Simulation summary

When tetragonal Mg2Hg2ZnTe5 [I-4m2] (+1% biaxial strain in the (001) plane) is calculated with HSE06, the theoretical minimum vertical band gap is 1.291 eV.

We ran rigid-ion Morse (force field) on tetragonal Ba2SnGeO6 [P4/mmm] and found that its lowest ω_opt(Γ) (< 0 if imaginary) is 36.43 cm^-1.

When orthorhombic Nb3Mo2Ru [Cmmm] (+1.5% biaxial strain in the (001) plane) is calculated with PET-OMAD-S (machine-learned potential), the volume is 16 Å3/atom.

We ran mBEEF on HfZrTi6N8 [Fmmm] (+1.5% shear strain between [100] and [010]) and found that its average DOS within approximately ±0.4 eV of the Fermi level is 0.399 states/eV per atom.

We ran r²SCAN on BaFeN3 [Pmc21] and found that its lattice parameter a is 3.961 angstrom, its lattice constant b is 7.516 angstrom, its c-axis lattice parameter is 5.783 angstrom, its mass density is 4.537 g cm⁻³ and its average nearest-neighbor distance ⟨d_NN⟩ is 1.731 angstrom.

When monoclinic Mg2Cd5STe6 [Cm] (-1% uniaxial strain along [010]) is calculated with GGA-PBEsol, the volume is 32 Å3/atom.

When cubic Mn3Ga [Fm-3m] is calculated with r²SCAN (remark: doubtful), the volume is 15 Å3/atom.

When cubic LaMnO3 [Pm-3m] is calculated with HSE06, the magnetic moment per atom is 0.8 μB/atom.

When orthorhombic La4Ir3Zn [Pmm2] is calculated with GGA-PBEsol, the mass density is 10.47 g cm⁻³, the average nearest-neighbor distance ⟨d_NN⟩ is 2.832 angstrom, the lattice parameter a is 3.977 angstrom, the lattice constant b is 4.413 angstrom, the c-axis lattice parameter is 10.83 angstrom and the average distance from the Ir site to its 9 nearest neighbors is 3.000 angstrom.

We ran GFN1-xTB (tight binding) on Ru8Si [I4/mmm] (+2.4% uniaxial strain along [110]) and found that its total energy per atom referenced to zero strain is 5.735 meV/atom and its uniaxial stress σ (positive in tension) is 4.956 GPa.

When monoclinic YWAs3 [P21/m] is calculated with r²SCAN, the mass density is 5.482 g cm⁻³, the average nearest-neighbor distance ⟨d_NN⟩ is 2.497 angstrom, the lattice parameter a is 7.363 angstrom, the lattice constant b is 4.276 angstrom, the c-axis lattice parameter is 10.06 angstrom and the angle β between the conventional lattice vectors a and c is 107.9 °.

We ran HSE06 on monoclinic AuSbSe [C2/m] (remark: doubtful: it includes the strain energy of another functional's geometry) and found that its ΔE_f is -0.1 eV per atom.

When monoclinic ReOF4 [C2/c] is calculated with r²SCAN, the magnetic moment per atom is 0.2 μB/atom.

When Hg8S6TeSe [Pm] (on the lattice of Cd8S6TeSe) is calculated with r²SCAN, the average nearest-neighbor distance ⟨d_NN⟩ is 2.562 angstrom and the average distance from the Hg site to its 4 nearest neighbors is 2.603 angstrom.

Measurements on unstrained LiGaSe2 (I-42d) find a band gap of 3.3 eV (powder, diffuse reflectance). We ran vdW-DF-C09 on chalcopyrite LiGaSe2 (on the lattice of LiAlSe2) and found that its theoretical band-gap energy is 2.2 eV.

When ReSTe [F-43m] (+3% uniaxial strain along [110], other dimensions held) is calculated with SCAN0, the theoretical band-gap energy is 1.0 eV.